First-principles data

1. monoclinic Ba2ZnV2O8 in #14: vdW-DF2 E_f -2.9 eV/atom
2. monoclinic Rb2CO3 in #14: vdW-DF2 volume 19 Å3/atom; vs expt.: volume 17.98 Å³/atom (diffraction)
3. monoclinic Ba(N3)2 in #11: BLYP theoretical E_g^dir 3.82 eV
4. orthorhombic Cs4Ge(P2Se6)2 in #29: rVV10 E_f -0.6 eV/atom